First-principles data

Formula & Symmetry & System & Theory & Result & experiment \\
\hline
PtAgRhAl & Pmmm & - & DFT (r2SCAN) & volume per atom 14.9 Å3/atom & - \\
MgGeO₃ (magnesium metagermanate) & R32 & under 4 GPa & HSE06@PBE & theoretical energy band gap 4.67 eV & MgGeO3 (Pbca) at ambient pressure: optical gap = 5.68 eV (polycrystal, 295 K, diffuse reflectance) \\